Computed values

Calculations on CsAgCrF6 (space group #74) with r2SCAN+rVV10 yield a volume of 15.9 Å³ per atom. With r²SCAN, we obtain for cubic CrMg$_3$Se$_4$ (space group Pm$\bar{3}$m, #221) a calculated band gap of 0.00 eV. With r2SCAN+rVV10, we obtain for alpha-PdCl$_2$ (space group Pnnm, #58) a volume of 22.4 Å³ per atom. In the lab, it shows a volume of 23.33 Å³/atom (diffraction). With HSE, we obtain for monoclinic LiRbTeO$_4$ (space group P2$_1$/m, #11) a calculated band gap of 3.79 eV.